crystal; symmetry; system; functional; result; lab value
ScZr2Al; P4/mmm; -; DFT (r2SCAN); "lattice parameter a 4.377 Å; c 4.381 Å"; -
ZrTa4C3; P63/mmc; Hf substitutional on Zr, 16.7% Hf-doped; DFT (r2SCAN); "lattice parameter a 3.138 Å; c 25.67 Å; mean distance between the dopant and its 12 nearest neighbours 3.143 Å; change in cell volume per atom -0.169 %"; -
Sc4In2AlN7; Imm2; -; DFT (r2SCAN); "lattice parameter a 3.176 Å; b 4.522 Å; c 22.11 Å"; -
La2YScO6; R3; -; DFT (r2SCAN); "lattice parameter a 5.937 Å; c 14.89 Å"; -
Mg2CuInSe4; Cm; Hf substitutional on In, 1 out of 6; DFT (r2SCAN); "lattice parameter a 15.28 Å; b 4.212 Å; c 7.204 Å; mean distance between the dopant and its 4 nearest neighbours 2.544 Å; change in cell volume per atom 0.371 %"; -
mohite (Cu2SnS3); -; -; DFT (PBEsol); "lattice parameter a 6.605 Å; b 11.44 Å; c 6.631 Å; ρ_calc 4.817 g/cc; mean nearest-neighbor separation 2.299 Å; interaxial angle β in the conventional cell 109.7 deg"; a = 6.65, b = 11.53, c = 6.66 Å (powder, on the paper's own axes), density 4.708 g/cm³ (monoclinic, single crystal, X-ray density)
MgPb3Sn2Se6; P3m1; Sb substituting for Pb (site 2 of 3), 11.1% Sb; DFT (r2SCAN); "lattice parameter a 4.221 Å; c 21.12 Å; mean distance between the dopant and its 6 nearest neighbours 2.953 Å; change in cell volume per atom -0.344 %"; -
clinopyroxene MgGeO3; C2/c; -; DFT (r2SCAN); "lattice parameter a 9.594 Å; b 8.913 Å; c 5.161 Å"; a = 9.604, b = 8.937, c = 5.16 Å (298 K, X-ray powder diffraction, on the paper's own axes)
Sr2H3NO6; P-62m; -; hybrid DFT (HSE06); "lattice parameter a 6.637 Å; c 3.566 Å"; a = 6.604, c = 3.558 Å (single crystal, single-crystal X-ray diffraction)
CaAgCu4; I-4m2; -; DFT (r2SCAN); "lattice parameter a 5.018 Å; c 7.134 Å; ρ_calc 7.435 g/cc; mean nearest-neighbor separation 2.639 Å; mean nearest-neighbour (NN) distance of copper for a coordination number of 6 2.513 Å"; -
K4Ta3NbO12; Im-3m; V substituting for Ta, 1 in 6; DFT (r2SCAN); "lattice parameter a 7.981 Å; mean distance between the dopant and its 6 nearest neighbours 1.950 Å; change in cell volume per atom -0.101 %"; -
Sr2HfSnO6; I4/m; In substitutional on Sn, 1 out of 4; DFT (r2SCAN); "lattice parameter a 5.733 Å; c 8.265 Å; mean distance between the dopant and its 6 nearest neighbours 2.125 Å; change in cell volume per atom 0.988 %"; -
Zr3PdZn2; P4/mmm; -; DFT (r2SCAN); "lattice parameter a 3.332 Å; c 9.941 Å"; -
Ta3Nb5N8; P-6m2; -; DFT (r2SCAN); "lattice parameter a 2.962 Å; c 22.40 Å"; -
thortveitite (Sc2Si2O7); -; Pd substitutional on Sc, 16.7% Pd-doped; hybrid DFT (HSE06); "lattice parameter a 6.519 Å; b 8.489 Å; c 4.688 Å; mean distance between the dopant and its 6 nearest neighbours 2.126 Å; change in cell volume per atom -0.103 %"; -
delafossite YCuO2; R-3m; Mo substitutional on Cu, 1 out of 13; hybrid DFT (HSE06); "lattice parameter a 3.522 Å; c 17.22 Å; mean distance between the dopant and its 2 nearest neighbours 2.059 Å; change in cell volume per atom 0.579 %"; -
stannite CuZn2InS4; I-42m; Cd substitutional on Zn, 25% Cd-doped; hybrid DFT (HSE06); "lattice parameter a 5.550 Å; c 11.11 Å; mean distance between the dopant and its 4 nearest neighbours 2.518 Å; change in cell volume per atom 3.189 %"; -
Ga2SeS; R3m; Sb substitutional on S, 1 out of 7; r2SCAN+D3(BJ); "lattice parameter a 3.719 Å; c 23.39 Å; mean distance between the dopant and its 3 nearest neighbours 2.589 Å; change in cell volume per atom 1.702 %"; -
MgTiCu4In2; P4/mmm; Hf substitutional on Ti, 1 out of 4; DFT (r2SCAN); "lattice parameter a 4.441 Å; c 6.257 Å; mean distance between the dopant and its 8 nearest neighbours 2.727 Å; change in cell volume per atom 1.079 %"; -
UNi2P2; I4/mmm; Zn substitutional on Ni, 1 out of 10; DFT (PBEsol); "lattice parameter a 3.671 Å; c 10.20 Å; mean distance between the dopant and its 4 nearest neighbours 2.363 Å; change in cell volume per atom 1.417 %"; -
RuCo2Ni3Al6; Pmm2; Mn substitutional on Ni (next to 8 Al, 5 Ni and 1 Ru), 1 out of 6; DFT (r2SCAN); "lattice parameter a 2.968 Å; b 5.779 Å; c 8.486 Å; mean distance between the dopant and its 14 nearest neighbours 2.700 Å; change in cell volume per atom 1.556 %"; -
Nb8RhCo2Sb4; I-42m; -; DFT (r2SCAN); "lattice parameter a 10.45 Å; c 4.925 Å"; -
PbZrO3; Pbam; -; DFT (r2SCAN); "lattice parameter a 5.916 Å; b 11.83 Å; c 8.221 Å"; a = 4.16, c = 4.11 Å (perovskite, on the paper's own axes)
Mg3Cd2ZnTe6; P-4m2; As substitutional on Te (site 2 of 3), 1 out of 24; DFT (r2SCAN); "lattice parameter a 4.531 Å; c 19.36 Å; mean distance between the dopant and its 4 nearest neighbours 2.611 Å; change in cell volume per atom -0.900 %"; -
Co20Al3B6; Fm-3m; -; DFT (r2SCAN); lattice parameter a 10.40 Å; -
GeNO2; Pm; -; rVV10; "lattice parameter a 4.976 Å; b 3.018 Å; c 8.056 Å"; -
NaLuRhSb; Imm2; -; DFT (r2SCAN); "lattice parameter a 4.747 Å; b 4.750 Å; c 6.712 Å; ρ_calc 9.273 g/cc; mean nearest-neighbor separation 2.907 Å; mean nearest-neighbour (NN) distance of sodium for a coordination number of 8 2.907 Å"; -
FeCo4Ni2Pd; Pm; -; DFT (r2SCAN); "lattice parameter a 4.322 Å; b 2.562 Å; c 8.433 Å; ρ_calc 9.335 g/cc; mean nearest-neighbor separation 2.454 Å; mean nearest-neighbour (NN) distance of palladium for a coordination number of 12 2.567 Å"; -
In3Al3PAs5; R3; Hg substitutional on Al (site 3 of 3), 1 out of 6; DFT (r2SCAN); "lattice parameter a 7.172 Å; c 20.61 Å; mean distance between the dopant and its 4 nearest neighbours 2.637 Å; change in cell volume per atom 1.534 %"; -
CoPt5; Amm2; -; DFT (r2SCAN); "lattice parameter a 4.610 Å; b 2.736 Å; c 14.20 Å"; -
Sr3In4Al2; C2/m; -; DFT (r2SCAN); "lattice parameter a 11.84 Å; b 4.887 Å; c 9.473 Å; ρ_calc 4.913 g/cc; mean nearest-neighbor separation 2.991 Å; interaxial angle β in the conventional cell 106.9 deg"; -
PdTe2; P-3m1; Ir substituting for Pd, 1 in 9; DFT (r2SCAN); "lattice parameter a 4.061 Å; c 5.234 Å; mean distance between the dopant and its 6 nearest neighbours 2.652 Å; change in cell volume per atom -0.167 %"; -